Computed values

Calculations on HfTa2Sb [Cmcm] with DFT-r2SCAN yield a number of electrons in occupied 5d states per Hf atom of 3.3, an occupied Hf 5d band center relative to the Fermi level of -2.34 eV, a number of electrons in occupied 5d states per Ta atom of 4.1, an occupied Ta 5d band center relative to the Fermi level of -2.03 eV, a number of electrons in occupied 5s states per Sb atom of 1.4 and an occupied Sb 5s band center relative to the Fermi level of -10.88 eV.
Calculations on Ta3Rh5 [Cmmm] with DFT-r2SCAN yield a bare Drude plasma energy of 4.18 eV, a minimum Drude plasma frequency over polarization directions of 3.54 eV, a solar absorptance αs (opaque) of 41 %, a visible light transmission (VLT) through a 10 nm film of 16 %, a width of the hyperbolic frequency range of 0.00 eV and an interband ε2 averaged over 800–2500 nm of 40.
With DFT-r2SCAN, we obtain for W2Si [I4/mcm] a maximum ρλ over the transport axes of 12.3 ×10⁻¹⁶ Ω m².
Calculations on NaMnGe2Cl8 [P-1] with r2SCAN+U+rVV10 shifted to the HSE06 gap yield a long-wavelength refractive index of 2.36, an optical permittivity ε_opt of 5.58, a n(589 nm) of 1.69, a zero-frequency electronic birefringence Δn(0) of 0.775, a Δn at 589 nm of 0.705 and a direct optical absorption onset E_onset at 1 μm⁻¹ of 1.24 eV.
Calculations on cubic inverse Heusler Mn2RhSn [F-43m] with DFT-r2SCAN yield a net magnetic moment μ of 0.07 Bohr magnetons per atom. In experiments on Mn2RhSn (inverse tetragonal Heusler, I-4m2), the saturation moment per atom is 0.4925 μB (1.8 K, SQUID magnetometry).
Calculations on LaPt2CuAl [I-4m2] with DFT-r2SCAN yield a lanthanum 5d density of states at the Fermi energy per eV per lanthanum atom of 0.43, a lanthanum 4f density of states at the Fermi energy per eV per lanthanum atom of 0.079, a platinum 5d density of states at the Fermi energy per eV per platinum atom of 0.22, a copper 3d density of states at the Fermi energy per eV per copper atom of 0.12 and an aluminum 3p density of states at the Fermi energy per eV per aluminum atom of 0.45.
With DFT-r2SCAN, we obtain for YGa [Pm-3m] a ΔHf of -0.65 eV/atom. Experimentally, YGa (Cmcm) has a formation enthalpy of -0.74 eV/atom (powder, high-temperature direct synthesis calorimetry).
Calculations on YbGaGe [P6_3/mmc] with DFT-r2SCAN yield a C_abs/V of a small sphere in water (400–700 nm) of 12 μm²/μm³ and a C_abs/V of a small sphere in water (700–1350 nm) of 4.6 μm²/μm³.
With r2SCAN+rVV10, we obtain for Tl4HgCl4 [I4/m] an electron effective mass m* of 0.82 m_e.
Calculations on Ca5Mg3 [I4/mcm] with DFT-r2SCAN yield an Im ε_inter at ħω = 0.5 eV of 89, an Im ε_inter at ħω = 0.75 eV of 33, an Im ε_inter at ħω = 1 eV of 18, an Im ε_inter at ħω = 1.25 eV of 11, an Im ε_inter at ħω = 1.5 eV of 7.0 and an Im ε_inter at ħω = 2 eV of 3.2.
With DFT-r2SCAN, we obtain for Sc4Rh3Pd [P4/mmm] a maximum ρλ over the transport axes of 20.5 ×10⁻¹⁶ Ω m².
Calculations on C2H14N2O16P4Sc2 [P2/c] with r2SCAN+rVV10 yield a DOS effective mass md* of the conduction band of 14 m_e, an effective density of states in the conduction band at room temperature of 1.2e+21 cm^-3, an energy separation between the two lowest conduction bands of 0.00 eV, an effective hole mass of 9.0 m_e, a density of states effective mass of holes of 13 m_e and an effective density of states in the valence band at room temperature of 1.2e+21 cm^-3.